Calculations on SrAgHf7O16 (P1) with DFT-r2SCAN yield a V/N of 13 Å³ per atom.

With derived from HSE06, and from the study of self-trapping (r2SCAN, with the carrier's self-interaction removed), with any spin-orbit correction, we obtain for Zn2GeS4 (I-42m) a computed bandgap with any SOC correction, minus the depth of the hole polaron level of 2.97 eV.

Calculations on BeSiAsP (Cc) with DD-r2SCANH with spin-orbit coupling yield a computed E_gap of 1.8 eV.

With DFT-HSE06, we obtain for Ba12La8ZrTi7Nb8O60 (P3m1) a computed E_gap of 4.1 eV.

Calculations on the (0001) surface of theta-Ni2Si (P63/mmc) (no spin) with DFT-r2SCAN yield an E_surf of 1.9 J/m2.

Calculations on Ag2HgGeTe2S2 (C2) with DFT-r2SCAN yield a computed direct gap E_g^dir of 0.30 eV.

In experiments on Cu2ZnGeSe4 (I-4), the band gap is 1.38 eV (powder, diffuse reflectance). With DFT-r2SCAN, we obtain for stannite-type copper zinc germanium selenide a computed direct gap E_g^dir of 0.09 eV.

Calculations on Ra2V3O9 (Cc) with r2SCAN+U yield a ΔG(*OH) of 0.36 eV, an OER overpotential of 1.63 V and a reaction free energy of the OH* → O* step of 0.45 eV.

Calculations on the (111) face of PbSi7 (P-43m) with DFT-r2SCAN yield an E_surf of 1.2 J/m2.

Calculations on AlTeBr (Pnma) with r2SCAN+rVV10 yield a magnetic moment of 0.0 μ_B/atom.

Calculations on the (112) face of Mg2Pd2Ga (Immm) with DFT-r2SCAN yield a work function φ of 4.2 eV.

With DFT-r2SCAN, we obtain for TbRh3In2 (P-3m1) a bulk modulus K of 150 GPa.

Calculations on Au2InGaO4 (P-3m1) (start: HSE06) with G0W0 from HSE06 with spin-orbit coupling yield a computed E_gap of 1.4 eV.

With DFT-r2SCAN, we obtain for the (31-1) surface of Ti2Nb2C3 (C2/m) a work function φ of 4.0 eV.

Calculations on Cd15Be8AuO24 (P1) with DFT-HSE06 yield a computed E_gap of 1.6 eV.

With DFT-r2SCAN, we obtain for CaPb3Se4 (Cmmm) a D_calc of 7.05 g/cc, a formation energy with respect to competing phases of 14 meV/atom and a cohesive energy (E_coh) of 3.65 eV atom⁻¹.

Calculations on Cd(C4H3O2N2)Cl·H2O (P2_1/c) with DFT-HSE06 yield a computed E_gap of 5.3 eV.

Calculations on the (01-18) face of Sr4Te3 (R-3m) with r2SCAN+rVV10 yield an E_surf of 0.4 J/m2.

Experimentally, Co2SiO4 (Pnma) has a shear modulus of 62 GPa (olivine, single crystal, 298 K, Hill average of single-crystal constants, resonance). With DFT-r2SCAN, we obtain for alpha-cobalt orthosilicate a G of 60 GPa and a Young's modulus of 159 GPa.

With DFT-r2SCAN, we obtain for the (001) face of Mn5Fe3 (Cmmm) (slab: large) an energy of nitrogen adsorption with the regularized-restored SCAN (r²SCAN) functional of -2.19 eV, an energy of oxygen adsorption with the regularized-restored SCAN (r²SCAN) functional of -1.64 eV and a nitrogen adsorption energy minus oxygen adsorption energy with the r2SCAN meta-GGA functional of -0.546 eV.

With DFT-r2SCAN, we obtain for Y2ReAl3 (P6_3/mmc) a bulk modulus K of 107 GPa.

With r2SCAN+U+rVV10, we obtain for La4PtO8 (C2/m) a V/N of 16 Å³ per atom.

With DFT-HSE06, we obtain for NiGeTeO6 (P312) a V/N of 11 Å³ per atom.

With DFT-r2SCAN, we obtain for the (001) surface of ErZnAsO (P4/nmm) an E_surf of 0.8 J/m2.